When trigonal ordered In0.5Ga0.5Se in P3m1, No. 156 is calculated with optB86b-vdW (remark: doubtful: it includes the strain energy of another functional's geometry), the energy of formation is -0.50 eV/atom.
We ran RPBE on L21 AlCo2Ti (remark: doubtful) and found that its net moment is 0.25 μB/atom. In the lab, it shows a saturation moment per atom of 0.177 μB (L2_1).
When Te substituting for As (site 1 of 2) in Al3As2Sb in P3m1 (1 in 8) is calculated with SCAN (remark: doubtful: it includes the strain energy of another functional's geometry), the substitution energy is 1.24 eV.
When γ-P3N5 in Imm2 is calculated with PBE, the lattice constant a is 2.629 Å, the lattice constant b is 13.06 Å and the lattice constant c is 4.493 Å. Experimentally, it has a = 2.617 Å (powder, synchrotron XRD, on the paper's own axes).
When the wurtzite AlN(10-10) surface (10.8 Å film) is calculated with PBE, the ionization energy is 5.63 eV. When AlN (P63mc) is measured, the ionisation energy is 9.5 eV (air-exposed epitaxial film, unchanged after sputter and anneal, synchrotron ARUPS).
When the chalcopyrite AlCuSe2(110) surface (10.0 Å film) is calculated with LDA, the ionization energy is 5.61 eV.
We ran PBE on the (101) facet of tetragonal LaMn2Si2 (lanthanum manganese silicide) in I4/mmm, No. 139 (3.8 Å film) and found that its net moment is 1.22 μB/atom.
When Bi substituting for Mg (site 1 of 2) in Mg2GeSiN4 in P21 (1 in 8) is calculated with AM05, the net spin moment of the cell is 0.999 μB and the largest spin moment on one atom is 0.417 μB.
When the cubic intermetallic FeCoMn2(110) surface in F-43m, No. 216 (4.0 Å film) is calculated with PBE (remark: doubtful), the density of states within about 0.2 eV of the Fermi level is 0.746 states/eV per atom and the spin polarisation near the Fermi level is -11.12 %.
We ran Stillinger-Weber (force field) on Zn8Se2Te5S in Pm and found that its shear modulus (Hill average) is 30.64 GPa, its Young's modulus (Hill average) is 81.20 GPa, its highest zone-centre vibration of the computed cell is 408.8 cm⁻¹, its energy of mixing from Zn4SeTe3 and Zn4SeS3 in the R3m structure is 13.51 meV/atom, its Poisson's ratio (Hill average) is 0.325 and its longitudinal speed of sound in a polycrystal is 4.668 km/s.
We ran PBE on ZrTiSi2 in Pmc21 and found that its volume is 16.5 Å³/atom.
We ran PBE on the (11-20) facet of rhombohedral CoNiSi4 (cobalt nickel silicide) in R-3m, No. 166 (7.6 Å film) and found that its density of states within about 0.2 eV of the Fermi level is 0.443 states/eV per atom.
When a neutral Se vacancy defect (Vac_Se) (site 2 of 4) in trigonal ordered In0.25Ga0.75Se in P3m1, No. 156 (32-atom cell) is calculated with HSE06 (remark: doubtful), the calculated widest gap near the Fermi level is 0.683 eV.
When the (100) surface of α-cristobalite-like CO2 in P41212 (4.0 Å film) is calculated with r2SCAN, the electron affinity is 2.94 eV.
When cubic ordered Mg2Si0.75Ge0.25 in Pm-3m, No. 221 is calculated with r2SCAN, the hole mass (harmonic mean over directions) is 0.240 m_e, the shear modulus (Hill average) is 50.83 GPa, the Young's modulus (Hill average) is 118.0 GPa, the highest zone-centre vibration of the computed cell is 341.9 cm⁻¹, the energy of mixing from Mg2Si and Mg2Ge in the Fm-3m structure is -0.009 meV/atom and the Poisson's ratio (Hill average) is 0.161.
We ran PET-OMat-S (machine-learned potential) on a Ga substitutional on Ge (Ga_Ge) in cubic Ge3N4 in I-43d, No. 220 (1 in 12) and found that its substitution energy is 0.26 eV.
We ran PBE on the tetragonal HfO2(100) surface (7.1 Å film) and found that its surface energy is 1.15 J/m2.
When a slab cut parallel to the (001) plane of CaO (calcium oxide) (about 14 Å thick, with Mg for the outermost Ca) is calculated with PBEsol, the ionization energy is 5.58 eV.
When monoclinic S2Se2SnTa in Pm, No. 6 is calculated with PBE+D3(BJ), the lattice constant a is 5.807 Å, the lattice constant b is 3.585 Å, the lattice constant c is 6.644 Å, the density is 6.265 g/cm³, the mean distance to the nearest neighbour is 2.532 Å and the β of the conventional cell is 91.22 °.
We ran LDA on monoclinic ordered Hf0.5Zr0.5Se2 in P2/m, No. 10 and found that its energy of mixing from HfSe2 and ZrSe2 in the P-3m1 structure is -0.035 meV/atom.
We ran LDA on orthorhombic ordered Mg0.5Zn0.5S0.25Te0.75 in Pmm2, No. 25 and found that its volume is 27.6 Å³/atom.
When monoclinic Nb2Se3 (niobium selenide) in P2_1/m, No. 11 is calculated with PBE, the lattice constant a is 6.640 Å, the lattice constant b is 3.438 Å, the lattice constant c is 9.280 Å, the density is 6.831 g/cm³, the mean distance to the nearest neighbour is 2.588 Å and the β of the conventional cell is 104.0 °. Experimentally, it has a = 6.503, b = 3.434, c = 9.215 Å (diffraction, on the paper's own axes) and a density of 7.012 g/cm³ (Mo2S3 type, X-ray density, X-ray diffraction).
When a neutral S vacancy defect (Vac_S) in spinel S4Y2Zn (28-atom cell, from the pure elements) is calculated with LDA (remark: doubtful: it includes the strain energy of another functional's geometry), the defect formation energy is 4.23 eV.
We ran PET-OMat-S (machine-learned potential) on orthorhombic AlAsGa2P2 in Imm2, No. 44 and found that its elastic Debye temperature is 404.6 K.
We ran r2SCAN on the rhombohedral ordered Ge0.25Si0.75(11-20) surface in R3m, No. 160 (15.5 Å film, hydrogen-capped) and found that its distance between the film's outermost nuclei other than H is 13.63 Å and its shortest distance between two atoms other than H is 2.343 Å.
When the (110) surface of NbNiSi in F-43m (8.0 Å film) is calculated with PBE, the calculated band gap is 0.00 eV.
When trigonal S2Se2SnTi in P3m1, No. 156 is calculated with rev-vdW-DF2, the density of states within about 0.4 eV of the Fermi level is 0.169 states/eV per atom.
We ran r2SCAN on rock-salt OV and found that its density of states within about 0.4 eV of the Fermi level is 1.198 states/eV per atom.
When cubic intermetallic Ti3NbLi4 in Im-3m, No. 229 is calculated with SevenNet-0 (machine-learned potential), the volume is 14.2 Å³/atom.
When Sr in Im-3m is calculated with PBE, the bulk modulus is 12 GPa. Experiment gives Sr (Fm-3m) a bulk modulus of 11.6 GPa (300 K).
We ran PBE+D3(BJ) on monoclinic ordered GaS0.25Se0.75 in Cm, No. 8 and found that its energy of formation is -0.59 eV/atom.
We ran PBEsol on the hexagonal ordered Ta0.5Nb0.5N(11-20) surface in P-6m2, No. 187 (6.0 Å film) (remark: doubtful: it includes the strain energy of another functional's geometry) and found that its surface energy is 2.96 J/m2.